First-principles data

* ZrTiGe₂Si₂ (space group F222, orthorhombic): GGA-PBEsol formation energy per atom -0.59 eV atom⁻¹
* NbP (niobium phosphide) (space group P6₃/mmc, hexagonal), initially NiAs-type: RPBE formation energy per atom -0.95 eV atom⁻¹
* intermetallic Cu₃Fe₂Ni₅ (space group P4/mmm, tetragonal): GGA-PBEsol (remark: doubtful: it includes the strain energy of another functional's geometry) formation energy per atom 0.08 eV atom⁻¹
* BaPtGe (barium platinum germanide) (space group P2₁3, cubic): GGA-PBEsol formation energy per atom -0.89 eV atom⁻¹
* NbSeTe (space group P3m1, trigonal): r²SCAN (remark: doubtful: it includes the strain energy of another functional's geometry) formation energy per atom -0.70 eV atom⁻¹
* ZrMoN₂ (zirconium molybdenum nitride) (space group P3̄m1, trigonal): WC (remark: doubtful: it includes the strain energy of another functional's geometry) formation energy per atom -1.22 eV atom⁻¹
* intermetallic YGa₂ (space group P6/mmm, hexagonal): BLYP formation energy per atom -0.59 eV atom⁻¹; vs experiment: formation enthalpy = -204.3 kJ/mol (powder, high-temperature direct synthesis calorimetry)
* α-PbO2-type SnO2 (space group Pbcn): r²SCAN (remark: doubtful: it includes the strain energy of another functional's geometry) formation energy per atom -1.87 eV atom⁻¹; vs experiment: SnO2 (tetragonal, P42/mnm): formation enthalpy = -581 kJ/mol (293 K)